formula  symmetry  system  functional  remark  result  experiment
ScAl3B2N6  P3m1  at 10 GPa  r²SCAN  -  m_e* 0.97 mₑ  -
C8H8Br4  No. 14  at 0.5 GPa  r²SCAN+SOC  -  orientationally averaged effective hole mass (harmonic average) 1.423 mₑ  -
chalcopyrite AgAlSe2  I-42d  -0.8% uniaxial strain along [110]  r²SCAN  -  median ħω of optical transitions 5.856 eV; E(ε) − E(0) 0.273 meV/atom; uniaxial stress (tension positive) -0.436 GPa  -
RbGeCl3 (rubidium germanium trichloride)  No. 31  -  HSE06  -  volume per atom 31.3 A^3/atom  RbGeCl3 (P21/m): volume = 30.86 Å³/atom (diffraction)
Bi2GeO5  No. 36  (001) in-plane biaxial strain of +3%  B3PW91  -  theoretical smallest valence-to-conduction band gap at the same k-point 4.160 eV  Bi2GeO5 (orthorhombic, Cmc21): optical gap = 3.35 eV (powder, nanostructure, from absorption edge near 370 nm, nanosheet microflowers, UV-vis diffuse reflectance)
W2NbTa  No. 47  -  r²SCAN  -  volume per atom 16.8 A^3/atom  -
A15 IrNb3  -  (111) in-plane biaxial strain of -2.4%  rMS-RPBEl  -  volume per atom 16.5 A^3/atom  unstrained IrNb3 (Pm-3n): volume = 16.92 Å³/atom (diffraction)
C28H14O6  No. 14  at 4 GPa  rVV10  doubtful: the cell isn't fully relaxed  theoretical band gap 0.33 eV  -